zinc-blende CdTe (F-43m), -1.5% uniaxial strain along [001]; DFT-PBEsol; ν (Hill average) 0.351; longitudinal wave velocity of the polycrystalline aggregate 3.238 km s⁻¹; isotropic aggregate V$_{S}$ 1.552 km s⁻¹; Debye temperature derived from elastic moduli 160.0 K; vs measured: unstrained CdTe (F-43m): longitudinal speed of sound 3.08 km/s, Debye temperature 160 K (calorimetric, limit T to 0 K); unstrained CdTe (zincblende, F-43m): Poisson's ratio 0.41, transverse speed of sound 1.7 km/s (300 K)
cubic BaCl2 (Fm-3m); DFT-PBEsol; ν (Hill average) 0.330; longitudinal wave velocity of the polycrystalline aggregate 3.740 km s⁻¹; isotropic aggregate V$_{S}$ 1.885 km s⁻¹; Debye temperature derived from elastic moduli 198.9 K
TiMoN (titanium molybdenum nitride) (I4$_{1}$md); DFT-PBEsol (remark: doubtful); ν (Hill average) 0.301; longitudinal wave velocity of the polycrystalline aggregate 6.446 km s⁻¹
half-Heusler ZrCoSb (F$\bar{4}$3m); DFT-PBEsol; ν (Hill average) 0.262; longitudinal wave velocity of the polycrystalline aggregate 5.646 km s⁻¹; isotropic aggregate V$_{S}$ 3.205 km s⁻¹; Debye temperature derived from elastic moduli 403.2 K; vs measured: longitudinal speed of sound 5.488 km/s (half-Heusler, ceramic), transverse speed of sound 3.12 km/s (give or take 0.22, at room temperature, by ultrasonic pulse-echo, on a polycrystal), Debye temperature 392 K (polycrystal, from elastic constants, from speeds of sound)